Compound & Symmetry & Case & Method & Volume [Å³/atom] & expt. \\
\hline
MgCu2HfTe4 & I-42m & - & PET-OMat-S+D3(BJ) (machine-learned potential) & 29.1 & - \\
ordered Zr$_{0.25}$Ti$_{0.75}$V$_{2}$N & I4mm & - & PBEsol & 11.8 & - \\
lonsdaleite (C) & P63/mmc & - & LDA & 5.6 & volume 5.56 Å³/atom (diffraction) \\
Sr$_{2}$Ni$_{3}$ZnGa$_{4}$ & P$\bar{4}$m2 & - & r2SCAN & 18.2 & - \\
Fe6Al2PN & C2/m & - & PET-OMat-S (machine-learned potential) & 11.7 & - \\
PbSi$_{3}$C$_{2}$Ge$_{2}$ & Cm & under an applied pressure of 1.5 GPa & r2SCAN & 17.9 & - \\
W2Mo2CrN5 & P3m1 & +0.75% uniaxial strain along [0001] & PBEsol & 9.6 & - \\
Cd$_{5}$HgS$_{3}$TeSe$_{2}$ & Cm & (001) in-plane biaxial strain of -0.8% & HSE06 & 28.1 & - \\
CaLaZn & I4mm & ε_[100] = +1.6%, uniaxial & MACE-MPA-0 (machine-learned potential) & 31.3 & - \\
V$_{4}$AgAuS$_{8}$ & Cm & - & r2SCAN & 19.1 & - \\
Ta2Mn3Al & P4/mmm & -3.6% biaxial strain in the (110) plane & PBEsol & 12.9 & - \\
In2AgAu3Sn3 & P3m1 & - & r2SCAN+rVV10 & 23.2 & - \\